Simulation summary

| Formula | Space group | System | Method | Remark | Result | experimental value |
|---|---|---|---|---|---|---|
| wurtzite AlP | P63mc | - | HSE06@PBE | - | calculated E_gap 2.7 eV | AlP (F-43m): band gap 2.45 eV (300 K, indirect absorption edge) |
| trigonal InBP2 | P3m1, trigonal | (11-20) face, 7.3 Å slab | DFT-PBE | - | ionization energy 4.8 eV | - |
| orthorhombic InGaP2 | Pmn21, orthorhombic | (100) face, 8.1 Å slab | HSE06@PBE | - | calculated E_gap 2.4 eV | bulk Ga0.5In0.5P (alloy, F-43m): band gap 1.85 eV (direct) |
| monoclinic MgZn5O6 | Cm, monoclinic | - | DFT-r2SCAN | doubtful: it includes the strain energy of another functional's geometry | enthalpy of formation -1.9 eV/atom | - |